Calculated properties

InGaAlP₃ (space group Imm2), (010) surface, 5.9 Å thick film by r²SCAN → valence band maximum below the vacuum level 5.6 eV
SnSSe (space group Cm), sheet, 1-layer by HSE06@PBE (remark: doubtful) → valence band maximum below the vacuum level 6.5 eV
beta-Sn₃N₄, (0001) surface, 6.9 Å thick film by PBE → valence band maximum below the vacuum level 5.8 eV; vs experiment: Sn3N4 (Fd-3m): ionisation energy 5.9 eV (film)
CuPt-ordered In₀.₅Al₀.₅P, (112̄0) surface, 8.1 Å thick film by LDA → valence band maximum below the vacuum level 5.6 eV
Hf₂ZrSe₃S₂Te, sheet by r²SCAN → valence band maximum below the vacuum level 5.4 eV
β-NbNO, (001) surface, 10.2 Å thick film by PBEsol → valence band maximum below the vacuum level 6.9 eV
ilmenite-type ZnTiO₃, (0001) surface, 9.2 Å thick film by PBE → valence band maximum below the vacuum level 6.4 eV
CuPt-ordered GaP₀.₅As₀.₅, (112̄0) surface, 3.9 Å thick film by PBEsol+D3(BJ) → valence band maximum below the vacuum level 5.3 eV
LaAlTe₃ (space group I4̄m2), (100) surface, 4.4 Å thick film by PBE+D3(BJ) → valence band maximum below the vacuum level 4.6 eV
NaBiO₂ (space group C2/c), (001) surface, 9.6 Å thick film by HSE06@PBE → valence band maximum below the vacuum level 5.4 eV
GaSe, sheet by LDA → valence band maximum below the vacuum level 5.8 eV
TeO3 (space group Pnma), (100) surface, 5.3 Å film by PBE → valence band maximum below the vacuum level 8.3 eV
Al₂GaP₂As (space group P3m1), (112̄0) surface, 5.9 Å thick film by PBE0@PBE → valence band maximum below the vacuum level 6.3 eV
AlCl3, sheet by HSE06+D3(BJ) → valence band maximum below the vacuum level 9.0 eV
GeO2, (0001) film, about 10 Å thick, with S for the outermost O by PBE → valence band maximum below the vacuum level 5.4 eV
ordered GeTe₀.₂₅Se₀.₇₅, sheet by revPBE → valence band maximum below the vacuum level 4.3 eV
matlockite-type BaFI (space group P4/nmm), (100) surface, 9.2 Å thick film by PBEsol → valence band maximum below the vacuum level 5.2 eV
C (space group Fd3̄m), (111) surface, hydrogen-terminated film, 10.3 Å thick by PBE → valence band maximum below the vacuum level 3.6 eV
Te₈Se (space group C2), (100) surface, 3.7 Å thick film by LDA → valence band maximum below the vacuum level 5.2 eV
GeSiAs2O (space group Cc), (010) surface, 6.3 Å film by PBEsol → valence band maximum below the vacuum level 5.1 eV
SnGe₂ (space group C2/m), (100) surface, hydrogen-terminated film, 18.9 Å thick by PBE+D3(BJ) → valence band maximum below the vacuum level 4.3 eV
InP, (110) surface, 10.5 Å thick film by PBEsol → valence band maximum below the vacuum level 5.2 eV; vs experiment: ionisation energy 5.69 eV (zincblende, (110) face, 300 K, photoemission)
Sn₂GeSe₆ (space group C2/m), sheet, 1-layer by PBEsol+D3(BJ) → valence band maximum below the vacuum level 5.8 eV
ordered Hg₀.₈Zn₀.₂Se₀.₂Te₀.₈ (space group R3m), (112̄0) surface, 9.0 Å thick film by LDA → valence band maximum below the vacuum level 5.2 eV